Simulation summary

Formula & Symmetry & System & Method & Remark & Result & lab value \\
\hline
Sn2Sb2Te5 & Cm & (010) surface, 6.2 Å film & GGA-PBEsol & - & calculated smallest direct gap 0.660 eV & - \\
CrAlB3 & Cm & (010) surface, 4.4 Å film & LDA & doubtful & work function 4.32 eV & - \\
ordered Ga0.75Al0.25As & P3m1 & neutral gallium-on-aluminum antisite defect, 32-atom simulation cell & GGA-PBEsol & - & mean outward shift of the defect site's first shell of neighbours 0.006 Å; largest shift of a host atom 0.010 Å & - \\
Zr2As3Se & P4mm & neutral hydrogen interstitial defect, 24-atom supercell, referenced to the pure elements & GGA-PBEsol & - & formation energy 0.84 eV & - \\
ordered In0.75Ga0.25Se0.75S0.25 & P3m1 & nitrogen dopant on a sulfur site, biaxially strained by -3% in the ordered crystal's own (0001) plane, 1 out of 4 & PBE+D3(BJ) & - & substitution energy 2.80 eV & - \\
ordered Mg0.5Zn0.5O & P-4m2 & neutral oxygen vacancy defect, 32-atom supercell, referenced to the pure elements & GGA-PBEsol & - & formation energy 4.77 eV & - \\
CsPbBr2Cl & P4/mmm & - & MACE-MPA-0 (machine-learned potential) & - & formation energy -1.52 eV per atom & - \\
ordered TaAs0.5P0.5 & Imm2 & neutral tantalum vacancy defect (next to 4 As and 2 P), 36-atom simulation cell & SCAN & - & density of states within about 0.4 eV of the Fermi level 0.335 states/eV per atom & - \\
BaSnS2 & - & (010) film, about 12 Å thick, with Ca for the outermost Ba & HSE06@PBE & - & ionization potential 4.72 eV & - \\
Ge5Si7 & R3 & - & GFN1-xTB (tight binding) & - & shear modulus (Hill average) 38.88 GPa; Young's modulus (Hill average) 99.96 GPa; elastic constant C11 136.9 GPa; elastic constant C12 52.36 GPa & - \\
Cu4Zn & P-6m2 & - & GGA-PBE & doubtful & density of states within about 0.4 eV of the Fermi level 0.307 states/eV per atom & - \\
CaAu2Cd & Fm-3m & - & r²SCAN & - & lattice constant a 6.967 Å & - \\
epsilon-InSe & - & freestanding sheet, number of layers: 2 & rSCAN & - & ionization potential 5.96 eV & - \\
InGaO3 & R32 & zinc dopant on an indium site, sublattice concentration 1/8 & GGA-PBEsol & - & substitution energy 2.15 eV & - \\
CeHgO3 & R32 & - & r²SCAN0 & - & calculated widest gap near the Fermi level 3.851 eV; calculated gap between filled and empty levels 3.851 eV & - \\
cubic Laves phase HfZn2 & - & - & GGA-PBE & - & lattice constant a 7.346 Å & a = 7.32 Å (experimental value quoted from Drašner and Blažina) \\
ordered Cd0.25Mg0.5Zn0.25O & Amm2 & - & r²SCAN & doubtful: it includes the strain energy of another functional's geometry & energy of mixing from CdZn3O4 and CdMg3O4 in the Amm2 structure 1.899 meV/atom & - \\
Nb3CN2 & Amm2 & - & GGA-PBE & - & formation energy -0.85 eV per atom & - \\
HfNbS4 & P2/m & - & PBE+D3(BJ) & - & mean spacing of the layers 5.725 Å & - \\
YSc2N3 & Immm & (001) slab, 9.8 Å thick & GGA-PBE & - & ionization potential 3.60 eV & - \\
rhombohedral Sb2Te3 & - & - & r²SCAN+D4 & - & calculated widest gap near the Fermi level 0.287 eV; calculated gap between filled and empty levels 0.287 eV & band gap 0.24 eV (rhombohedral tetradymite-type, 300 K, tunnelling spectroscopy) \\
Sc2O3 & R-3c & (0001) slab, 9.4 Å thick & revPBE & - & electron affinity 3.69 eV & - \\
CaP3 & C2/m & - & TPSS & doubtful: it includes the strain energy of another functional's geometry & formation energy -0.71 eV per atom & - \\
MgHg2 & I4/mmm & (100) slab, 3.9 Å thick & GGA-PBE & - & mean distance to the nearest neighbour 2.953 Å; distance between the film's outermost nuclei 2.331 Å; shortest distance between two atoms 2.953 Å & - \\
GeSiS4 & I-4 & P substituting for S, 1 in 20 & GGA-PBEsol & - & lattice constant a 5.493 Å; lattice constant c 8.919 Å; mean distance from the doped site to its 2 nearest neighbours 2.287 Å; change in volume per atom -0.660 % & - \\
InAlO3 & R3m & (11-20) slab, 9.8 Å thick & GGA-PBE & - & electron affinity 4.44 eV & - \\
WSiC2 & R3m & (11-20) surface, 7.8 Å film & r²SCAN & - & density of states within about 0.2 eV of the Fermi level 0.380 states/eV per atom & - \\
ordered Zr0.5Ti0.5Si & Pmn21 & (100) slab, 5.5 Å thick & GGA-PBE & - & work function 3.96 eV & - \\
ordered In0.5Ga0.5Se0.5Te0.5 & Cm & freestanding sheet, number of layers: 2 & PET-OMat-S+D3(BJ) (machine-learned potential) & - & cleavage energy 0.28 J/m² & - \\
ordered WSe0.25Te1.75 & Cm & arsenic dopant on a tellurium site (site 6 of 7), sublattice concentration 1/14 & HSE & - & calculated gap between filled and empty levels 0.000 eV & - \\
MgZrInC & P-6m2 & neutral zirconium vacancy defect, 32-atom simulation cell & GGA-PBEsol & - & density of states within about 0.4 eV of the Fermi level 0.405 states/eV per atom & - \\
K2As2SnS6 & P-3 & magnesium dopant on an arsenic site, sublattice concentration 1/6 & PW91 & - & calculated widest gap near the Fermi level 1.297 eV; calculated gap between filled and empty levels 0.000 eV & undoped K2As2SnS6 (P-3): band gap 1.89 eV (powder, diffuse reflectance) \\